trigonal Ge5Si2C (P3m1), uniaxial strain ∥ [11-20]: +1.5% by WC → electronic density of states near the Fermi level (within about 0.2 eV) 0.082 states/eV per atom
cubic SnCuAuMg (F-43m) by rev-vdW-DF2 → mean atomic volume 18.1 Å³/atom
monoclinic NaAsH2 (Cm) by GGA-PBEsol → heat of formation -0.11 eV/atom
trigonal Sn2La (P-3m1), in the SrSn2 lattice by vdW-DF2 (remark: without LO-TO splitting) → ω_max(Γ) 101 cm-1
rhombohedral AsSeBr (R3m) by HSE06+D3(BJ) → lowest zone-centre optic mode frequency (negative when imaginary) 87.52 cm-1
A-type Gd2O3, -1.2% isotropic strain within the (10-10) plane by GGA-PBEsol → theoretical energy band gap 3.00 eV; vs measured: unstrained Gd2O3 (Ia-3): band gap 5.3 eV (approximate)
trigonal HfSeTe (P3m1) by SCAN+rVV10 → mean atomic volume 27.8 Å³/atom
monoclinic VTiHfSi6 (Cm) by GGA-PBEsol → heat of formation -0.43 eV/atom
monoclinic BiLaRbKSe4 (P2/m) by GGA-PBEsol → static dielectric constant κ 24.3
monoclinic Na2HOBr (P2_1/m) by mTASK (remark: doubtful) → harmonic mean of the directional hole effective masses 1.389 m_0
monoclinic Ca4H6BrCl (C2/m) by r2SCAN+D3(BJ) → mean atomic volume 14.2 Å³/atom
tetragonal TiNb2Mg (P4/mmm), in the MgZr2Ti lattice by GGA-PBEsol → lowest zone-centre optic mode frequency (negative when imaginary) 58.38 cm-1
hexagonal CoTiGe (P-62m), uniaxial strain ∥ [11-20]: -1.2% by r2SCAN meta-GGA → electronic density of states near the Fermi level (within about 0.2 eV) 0.594 states/eV per atom, spin polarisation in the vicinity of the Fermi level 13.91 %, largest single-site spin moment (m_max) 0.671 μ_B, strain energy 1.192 meV atom⁻¹, uniaxial stress σ (positive in tension) -2.414 GPa
Nb2WCN2 (Amm2) by optB88-vdW → mean atomic volume 10.9 Å³/atom
tetragonal Bi2Au2O2SSe (P4mm) by vdW-DF2 → mean atomic volume 21.0 Å³/atom
2H-VSe2 (P63/mmc) by SCAN → theoretical energy band gap 0.26 eV
rhombohedral AlZnScO4 (R3m), uniaxial strain ∥ [0001]: -3.6% by rigid-ion Morse (force field) → mean atomic volume 10.5 Å³/atom
hexagonal delafossite CuScO2, under 5 GPa by rigid-ion Morse (force field) → mean atomic volume 12.3 Å³/atom; vs measured: CuScO2 (P63/mmc) at ambient pressure: volume 12.78 Å³/atom (200 K, diffraction)
orthorhombic Zn3Al3V2 (C222) by GGA-PBEsol (remark: doubtful: the cell and its end members may not have kept one structure) → mixing enthalpy with respect to I4/mmm VAl3 and I4/mmm VZn3 -2.888 meV atom⁻¹
orthorhombic ordered Ge0.5Si0.5O2 (Cmmm), +2% isotropic strain within the (001) plane by HSE06 hybrid DFT → theoretical lowest direct bandgap 4.982 eV
β-Mg2Si, ε_biax = +2% in the (111) plane, all other strains zero by r2SCAN meta-GGA → strain energy 7.607 meV atom⁻¹, direction-averaged in-plane stress σ_ip (positive for tension) 2.756 GPa
CsCuC2 (P42/mmc), +1.5% uniaxial strain along [110] by r2SCAN meta-GGA → theoretical energy band gap 1.81 eV
cubic AgNi7 (Fm-3m), in the Pd7Ag lattice by HSE06 hybrid DFT → total magnetic moment per atom 0.73 μ_B/atom
rhombohedral NiBaF6 (R-3m), uniaxial strain ∥ [1-100]: +2% by GGA-PBEsol → mean atomic volume 13.5 Å³/atom
BaCu3In (I4mm), on the lattice of BaAg3In by HSE06 hybrid DFT (remark: without LO-TO splitting) → ω_max(Γ) 127 cm-1
LiHfPtIn (F-43m) by GGA-PBEsol → mean atomic volume 16.7 Å³/atom
In2Ga2AlAs5 (R3m) by AM05 (remark: doubtful: it includes the strain energy of another functional's geometry) → heat of formation -0.27 eV/atom
monoclinic ordered CuScS0.5Te1.5 (C2) by MACE-MPA-0 (machine-learned potential) → lowest zone-centre optic mode frequency (negative when imaginary) 52.83 cm-1
monoclinic GeTiO4 (Cc) by HLE16 → relative permittivity ε_r (electronic contribution, averaged over directions) 2.646, long-wavelength refractive index n_∞ averaged over polarisation directions 1.627
tetragonal Ir3VTi4 (I4/mmm) by BLYP (remark: doubtful: it includes the strain energy of another functional's geometry) → heat of formation -0.77 eV/atom
tetragonal ZnBeSi2As4 (I-4) by N12 → Debye temperature derived from elastic moduli 424.8 K
hexagonal NaBC (P6_3/mmc), -1.5% isotropic strain within the (0001) plane by GGA-PBEsol (remark: doubtful) → static dielectric constant κ 11.5